First-principles data

Ca3MgCu2 (space group P4/mmm), -1% (100) biaxial strain by r²SCAN => cell volume per atom 24.8 Å³ per atom
NbCu2 (space group P6/mmm), under an applied pressure of 12 GPa by PET-OMAD-S (machine-learned potential) => cell volume per atom 12.5 Å³ per atom
CrIr2 (space group Fmmm) by HSE => cell volume per atom 13.1 Å³ per atom
LuNbO4 (space group P2/c) by GGA-PBEsol => cell volume per atom 11.6 Å³ per atom
L12 Pt3Sn (space group Pm-3m) by vdW-DF-C09 => cell volume per atom 16.3 Å³ per atom; vs experiment: volume = 16.00 Å³/atom (diffraction)
Mg3Hf4Zr2 (space group P-1), at 1 GPa by HSE => cell volume per atom 22.8 Å³ per atom
FeNi2Te4 (space group C2/m), under an applied pressure of 2.5 GPa by GGA-PBEsol => cell volume per atom 18.7 Å³ per atom
SrCu2S2 (space group I4/mmm) by GGA-PBEsol => cell volume per atom 17.2 Å³ per atom
LaAu4ZnIn (space group I-4m2) by GGA-PBEsol => cell volume per atom 19.5 Å³ per atom
La2YFe2RuSi6 (space group C2/m) by HSE => cell volume per atom 17.7 Å³ per atom
RhCuAl2 (space group P6_3mc) by HSE12s => cell volume per atom 14.3 Å³ per atom
Ru3As2P10 (space group P1) by HSE => cell volume per atom 15.9 Å³ per atom
Cs2PdF6 (space group P-3m1), under an applied pressure of 5 GPa by r²SCAN+D3(BJ) => cell volume per atom 16.0 Å³ per atom; vs experiment: Cs2PdF6 (Fm-3m) at ambient pressure: volume = 20.25 Å³/atom (diffraction)
Mg2Al2S2Se3 (space group P-3m1), under uniaxial strain of -1.5% in the [1-100] direction by r²SCAN+D3(BJ) => cell volume per atom 21.6 Å³ per atom
Au2AgZn (space group P4/mmm), at 3 GPa by BLYP => cell volume per atom 17.7 Å³ per atom
ordered Sc2Hf0.5Ti0.5In3 (space group I4/mmm), +2.25% (001) biaxial strain by GGA-PBEsol => cell volume per atom 21.3 Å³ per atom
NaMg4As3 (space group R-3m) by GGA-PBEsol => cell volume per atom 22.9 Å³ per atom
Z-phase TaCrN, +1.5% (001) biaxial strain by optB88-vdW => cell volume per atom 11.3 Å³ per atom
Ba2Se3 (space group I4_1md) by HISS+SOC => cell volume per atom 32.3 Å³ per atom
Ta2W3V4 (space group P-3m1) by MACE-MPA-0 (machine-learned potential) => cell volume per atom 15.4 Å³ per atom
zinc-blende GaN (space group F-43m), -3% uniaxial strain along [111] by Tersoff (force field) => cell volume per atom 11.2 Å³ per atom; vs experiment: unstrained GaN (P63mc): volume = 11.52 Å³/atom (diffraction)
Ba2TiS2Se2 (space group I4/mmm) by r²SCAN => cell volume per atom 27.0 Å³ per atom
HgSb2Se2Cl2 (space group C2/m), +1.6% biaxial strain in the (001) plane by r²SCAN => cell volume per atom 30.0 Å³ per atom
AuAs (space group P21/m) by GGA-PBEsol => cell volume per atom 18.5 Å³ per atom
Na2TiCrS4 (space group P2/m) by r²SCAN => cell volume per atom 18.3 Å³ per atom
HgTe (space group F-43m), at 4 GPa by WC => cell volume per atom 32.2 Å³ per atom; vs experiment: HgTe (F-43m) at ambient pressure: volume = 33.70 Å³/atom (diffraction)
CaMg2Te3 (space group Immm) by GGA-PBEsol => cell volume per atom 27.6 Å³ per atom
Mg7Ga (space group Fm-3m) by PBEsol+D3 => cell volume per atom 20.8 Å³ per atom
Ra3SrSe4 (space group Cmmm) by r²SCAN => cell volume per atom 37.8 Å³ per atom
Al2P (space group C2/m) by PET-MAD-S 1.6 (machine-learned potential) (remark: doubtful: it relaxed to a cell whose proportions differ from the given one's by over 8%) => cell volume per atom 16.9 Å³ per atom
YO2 (space group P-1) by r²SCAN => cell volume per atom 13.4 Å³ per atom; vs experiment: YO2 (P21/c): volume = 17.16 Å³/atom (diffraction)
ordered In0.8Al0.2As0.8Sb0.2 (space group R3m) by N12 => cell volume per atom 28.2 Å³ per atom